Computed values

LDA gives PtSrZn (Ima2, #46) (remark: doubtful: it includes the strain energy of another functional's geometry) a formation enthalpy of -0.50 eV per atom. PBEsol predicts that Br3I3K2Te (R3m, #160) has a cell volume per atom of 38.5 A^3/atom. r2SCAN predicts that CMo3N3Ti (P3m1, #156) ((11-20) biaxial strain, ε = -2.25%) has a density of states within about 0.4 eV of the Fermi energy of 0.418 states/eV per atom and a mean in-plane stress σ∥ (positive = tensile) of -17.12 GPa. PBEsol gives alpha-anhydrous magnesium sulfate a cell volume per atom of 11.0 A^3/atom. As measured, MgSO4 (Cmcm) has a volume of 10.96 Å³/atom (4 K, diffraction). r2SCAN predicts that a sheet of BN (boron nitride) (in-plane strain: -0.75%, biaxial) has an ionization potential of 6.01 eV. r2SCAN predicts that HfN6Ti4Zr (C2/m, #12) (uniaxial strain ∥ [001]: +1.6%) has a density of states within about 0.4 eV of the Fermi energy of 0.376 states/eV per atom, an E_strain of 3.309 meV/atom and a σ_uniaxial (tensile > 0) of 6.422 GPa. LDA gives Cl5IK2PbSn (Pmmm, #47) a harmonic mean of the directional hole effective masses of 0.122 m_e. r2SCAN gives GeHfNZr (R3m, #160) (uniaxial strain ∥ [0001]: +3%) a density of states within about 0.2 eV of the Fermi energy of 0.368 states/eV per atom and an average electron speed at the Fermi level of 6.767 10⁵ m/s. optB88-vdW predicts that ordered Cd0.8Zn0.2Te (Imm2, #44) ((001) biaxial strain, ε∥ = -4.5%, ε⊥ = 0) has a calculated minimum direct energy gap of 0.864 eV. Experiment gives Cd0.8Zn0.2Te (alloy, F-43m) an optical gap of 1.57 eV (300 K, transmission cut-on energy, optical transmission). RPBE gives AlFeLa2O6 (P4/mmm, #123) (external pressure of 12 GPa) a density of states within about 0.2 eV of the Fermi energy of 0.251 states/eV per atom, an electron spin polarization in an energy window around EF of -55.53 % and a highest spin moment of any atom of 2.105 Bohr magnetons. PBEsol predicts that ordered Sc0.5Al0.5N (P4/mmm, #123) ((100) biaxial strain, ε∥ = +2.4%, ε⊥ = 0) (remark: without LO-TO splitting) has a highest phonon wavenumber at q = 0 (without LO–TO splitting) of 577 1/cm. r2SCAN gives m-B3Ni4 a density of states within about 0.4 eV of the Fermi energy of 0.422 states/eV per atom. PBE0@PBE gives ZrI4 (zirconium(IV) iodide) (P-43m, #215) ((001) biaxial strain, ε = -2%) a calculated energy band gap of 4.27 eV. PBEsol gives SrPbAsI (Pmm2) (at 0.5 GPa) an a-axis lattice constant of 4.288 Å, a cell parameter along the b axis of 5.056 Å, a cell length c of 8.029 Å, a density of 4.737 g cm⁻³, an average nearest-neighbor distance of 2.916 Å and a distance from iodine to the closest atom in its first coordination shell of 3.162 Å. GFN1-xTB (tight binding) predicts that Co3PtSi4 (R3, #146) ([11-20]–[0001] shear strain: +3.38%) has an E_strain of 2.681 meV/atom and a stress in shear of 1.975 GPa. PBE predicts that Lu3ZrS4 (Pm-3m) has a density of 8.084 g cm⁻³, an average nearest-neighbor distance of 2.674 Å, an a-axis lattice constant of 5.347 Å and a mean bond length between the Zr site and its 6 nearest neighbours of 2.674 Å. PET-OMat-S+D3(BJ) (machine-learned potential) gives Sb2Te3 (diantimony tritelluride) (R-3m, #166) ((0001) biaxial strain, ε∥ = +2%, ε⊥ = 0) an E_strain of 5.603 meV/atom and a mean in-plane stress σ∥ (positive = tensile) of 1.409 GPa. PBE predicts that C15 Al2Sc (Fd-3m, #227) has a density of states within about 0.2 eV of the Fermi energy of 0.617 states/eV per atom. MACE-MPA-0+D3(BJ) (machine-learned potential) predicts that cubic mercury(II) telluride (F-43m, #216) (uniaxial strain ∥ [001]: +1.6%) (remark: without LO-TO splitting) has a highest phonon wavenumber at q = 0 (without LO–TO splitting) of 107 1/cm. In the lab, HgTe (zinc blende, F-43m) shows a highest zone-centre phonon of 116 cm⁻¹ (film, 1.5 K, resonant Raman scattering). PBEsol gives CoAl (cobalt monoaluminide) (P-6m2, #187) a lowest ω_opt(Γ) (< 0 if imaginary) of 236.8 1/cm. PBE+U gives Ba5Mn5O14 (P-3m1, #164) an a-axis lattice constant of 5.814 Å and a cell length c of 12.05 Å. PBE gives ordered Zr0.5Hf0.5O2 (Cmmm, #65) (same cell size and shape as ZrTiO4) an average nearest-neighbor distance of 2.040 Å and a mean bond length between the Hf site and its 6 nearest neighbours of 2.044 Å. LAK predicts that ordered Cs0.5Rb0.5W2O6 (F-43m, #216) has a density of states within about 0.4 eV of the Fermi energy of 0.499 states/eV per atom. LDA gives CoRh (R-3m, #166) (remark: not the ground state) a density of states within about 0.4 eV of the Fermi energy of 1.566 states/eV per atom, an electron spin polarization in an energy window around EF of -4.61 % and a highest spin moment of any atom of 1.229 Bohr magnetons.